Simulation summary

With HSE06@PBE, we obtain for Si₃C₅ (space group Cm) (remark: doubtful: the step to a band edge, which was taken from another method's bands, may not hold here) a theoretical smallest direct gap of 1.139 eV.
In the lab, GaP0.8As0.2 (alloy, F-43m) shows a smallest direct gap of 2.44 eV (polycrystal, 1e+17 carriers per cm³, 300 K, electroreflectance). With PBEsol, we obtain for the (010) surface of Ga5P4As (space group Cm) (7.8 Å film) a theoretical smallest direct gap of 1.323 eV.
With PBE+D3(BJ), we obtain for an isolated sheet of Mo₃S₄SeTe (space group Cm) (3 layers) a theoretical smallest direct gap of 0.745 eV.
Calculations on the (112̄0) surface plane of SrCdSnH₂ (space group P3m1) (14.2 Å film) with r2SCAN yield a theoretical smallest direct gap of 0.906 eV.
Calculations on an isolated sheet of PbZnSe₂ (space group R3m) (1 layer) with PBE+D3(BJ) yield a theoretical smallest direct gap of 1.615 eV.
As measured, ZrO2 (tetragonal, P42/nmc) has a smallest direct gap of 5.87 eV (film, nanostructure, 5 nm layers in Al2O3 nanolaminate, Al2O3 absorption subtracted, optical transmission and reflection). Calculations on the (100) surface plane of t-zirconium(IV) oxide (10.8 Å film) with LAK yield a theoretical smallest direct gap of 4.079 eV.
Calculations on the (010) surface plane of ordered Ge₀.₅Si₀.₅O₂ (space group P2₁/c) (6.6 Å film) with PBE0+D3(BJ) yield a theoretical smallest direct gap of 5.407 eV.
With HSE06@PBE, we obtain for an isolated sheet of HfSSe (space group P2/m) (2 layers) a theoretical smallest direct gap of 1.444 eV.
Measurements on bulk In0.5Ga0.5P (alloy, F-43m) find a band gap of 1.98 eV. With HSE06@PBE, we obtain for the (110) surface plane of chalcopyrite In₀.₅Ga₀.₅P (space group I4̄2d) (4.0 Å film) a theoretical smallest direct gap of 2.734 eV.
Calculations on a thin (110)-oriented layer of SnPbS₂ (about 12 Å thick ({100} on the underlying cubic axes), with Mg for the outermost Pb) with r2SCAN yield a theoretical smallest direct gap of 1.351 eV.
With PBE+D3(BJ), we obtain for an isolated sheet of InSb₃Se₂Te₄ (space group Pm) (2 layers) (remark: doubtful: the gap is so narrow that the bands may be crossed or inverted) a theoretical smallest direct gap of 0.445 eV.
In the lab, YNbO4 (monoclinic fergusonite, C2/c) shows a band gap of 4.55 eV (powder, UV-vis diffuse reflectance). With PBE, we obtain for YNbO4 (space group P2/c) a theoretical smallest direct gap of 3.759 eV.
With HSE06, we obtain for the (112̄0) surface plane of LiScTe₂ (space group R3m) (6.9 Å film) a theoretical smallest direct gap of 1.992 eV.
With HSE06@PBE, we obtain for the (110) surface of RbNaF2 (space group P4/mmm) (10.6 Å film) a theoretical smallest direct gap of 6.421 eV.
Experimentally, BN (hexagonal (h-BN), P63/mmc) has a smallest direct gap of 6.45 eV (film, doped, 300 K, photocurrent excitation spectroscopy). With HSE06@PBE, we obtain for an isolated sheet of BN (boron nitride) (space group P6̄m2) (4 layers) a theoretical smallest direct gap of 5.841 eV.
With HSE06@PBE, we obtain for a sheet of InGaS2 (space group P63mc) (2 layers) a theoretical smallest direct gap of 2.292 eV.
When Si0.2Ge0.8 (hexagonal (lonsdaleite, 2H) random alloy, P63/mmc) is measured, the band gap is 0.57 eV (nanostructure, 4 K, photoluminescence). With HSEsol, we obtain for the (100) surface of Ge4Si (space group C2/m) (11.4 Å film, hydrogen-capped) (remark: doubtful: the cell's symmetry or starting geometry may have kept it from a lower structure) a theoretical smallest direct gap of 1.745 eV.
Calculations on In₂GaAl₂As₅ (space group Cm) with HSE06@PBE yield a theoretical smallest direct gap of 1.295 eV.
With HSEsol, we obtain for a (110) film of ZnS (about 10 Å thick, with Te for the outermost S) a theoretical smallest direct gap of 2.175 eV.
Calculations on the (101) surface plane of ordered Ca₂Si₀.₅Ge₀.₅ (space group P4/mmm) (12.3 Å film) with PBE0@PBE yield a theoretical smallest direct gap of 1.917 eV.
In the lab, bulk HgTe (F-43m) shows a band gap of 0.0 eV (300 K). Calculations on the (11-20) surface of wurtzite HgTe (space group P63mc) (9.2 Å film) with HSE06 yield a theoretical smallest direct gap of 1.474 eV.
With HSE06@PBE, we obtain for Ga₂AlAs₃ (space group P3m1) a theoretical smallest direct gap of 1.182 eV.
Calculations on an isolated sheet of SnSb₂Te₄ (space group R3̄m) (1 layer) with HSEsol yield a theoretical smallest direct gap of 0.919 eV.
Experiment gives bulk Ta2O5 (Amm2) a band gap of 4.0 eV (powder, diffuse reflectance). With HSE06@PBE, we obtain for the (010) surface plane of Ta₂O₅ (ditantalum pentoxide) (space group Cmmm) (6.6 Å film) a theoretical smallest direct gap of 4.741 eV.
With HSE06@PBE, we obtain for the (112̄0) surface plane of CaMgS₂ (space group R3̄m) (7.7 Å film) a theoretical smallest direct gap of 3.309 eV.
Experiment gives In0.5Al0.5N (alloy, wurtzite, P63mc) an optical gap of 2.56 eV (film, sputtered on sapphire, degenerate n-type 10^20-10^21 cm-3, Burstein-Moss shifted). Calculations on the (112̄0) surface plane of ordered In₀.₅Al₀.₅N (space group P3m1) (8.3 Å film) with HSE06@PBE yield a theoretical smallest direct gap of 1.803 eV.
Calculations on the (112̄0) surface plane of ordered Cd₀.₅Hg₀.₅Te (space group R3m) (9.2 Å film) with PBEsol yield a theoretical smallest direct gap of 0.943 eV.
Experiment gives SnO2 (rutile, P42/mnm) a band gap of 3.6 eV (single crystal). Calculations on SnO₂ (tin(IV) oxide) (space group I4̄2d) with r2SCAN yield a theoretical smallest direct gap of 2.787 eV.
When bulk AgBr (phase not stated) is measured, the smallest direct gap is 4.44 eV (4.2 K, exciton peak plus binding energy, optical absorption). Calculations on the (001) surface plane of rock-salt silver monobromide (space group Fm3̄m) (11.7 Å film) with HSE06@PBE yield a theoretical smallest direct gap of 3.480 eV.
In experiments on bulk WS2 (3R, R3m), the smallest direct gap is 2.06 eV (77 K, A exciton transition energy, exciton binding not added). Calculations on an isolated sheet of rhombohedral tungsten(IV) sulfide (1 layer) with HSE06@PBE yield a theoretical smallest direct gap of 2.465 eV.
With HSE06, we obtain for Cs2TiCl4Br2 (space group Imm2) a theoretical smallest direct gap of 2.872 eV.
Calculations on SnGeSeTe (space group P2₁/m) with HSE06@PBE yield a theoretical smallest direct gap of 0.877 eV.